{"formula": "L10 CuAu", "xc": "PBEsol+D3(BJ)", "atomic volume [Å³/atom]": 14, "experimental value": "volume = 14.39 Å³/atom (diffraction)"}
{"formula": "Cd2 Hg3 Te6 Zn1", "sg": "P3m1, No. 156", "case": "ordering with P3m1 symmetry, 10% of pairs unlike", "xc": "PET-OMAD-S (machine-learned potential)", "atomic volume [Å³/atom]": 33}
{"formula": "Mg1 Ni1 O2", "sg": "P3m1, No. 156", "xc": "PBE", "atomic volume [Å³/atom]": 9}
{"formula": "Fe1 Ge1 Ir2 Ni4", "sg": "P4/mmm, No. 123", "xc": "PBE", "atomic volume [Å³/atom]": 12}
{"formula": "Cu1 Pd3", "sg": "I4/mmm, No. 139", "xc": "EAM (force field)", "atomic volume [Å³/atom]": 14}
{"formula": "FeCoNi2", "sg": "C2/m", "xc": "LDA", "atomic volume [Å³/atom]": 10}
{"formula": "C1 Ge7", "sg": "P3m1, No. 156", "xc": "PBEsol", "atomic volume [Å³/atom]": 20}
{"formula": "O2 Ti1", "sg": "P42/nmc, No. 137", "case": "at a pressure of 10 GPa", "xc": "Buckingham (force field)", "atomic volume [Å³/atom]": 9, "experimental value": "O2 Ti1 (P42/mnm) at ambient pressure: volume = 10.41 Å³/atom (diffraction)"}
{"formula": "Pt4SiGe3", "sg": "Pm", "case": "at 6 GPa", "xc": "PBEsol", "atomic volume [Å³/atom]": 15}
{"formula": "Al4 B2 N3 P3", "sg": "P3m1, No. 156", "xc": "rev-vdW-DF2", "atomic volume [Å³/atom]": 12}
{"formula": "WSi3O8", "sg": "C2/m", "xc": "PBE", "atomic volume [Å³/atom]": 9}
{"formula": "O8 Si1 Sn3", "sg": "P3m1, No. 156", "xc": "PBE", "atomic volume [Å³/atom]": 26}